First-principles data

- BC8 silicon, -0.8% biaxial strain parallel to (001): PET-MAD-S 1.6 (machine-learned potential) volume per atom 18 Å3/atom [measured: unstrained Si (Ia-3): volume = 18.26 Å³/atom (diffraction)]
- LaNbO4 (space group I41/a), -0.8% biaxial strain in the (001) plane: WC volume per atom 14 Å3/atom [measured: unstrained LaNbO4 (C2/c): volume = 13.85 Å³/atom (diffraction)]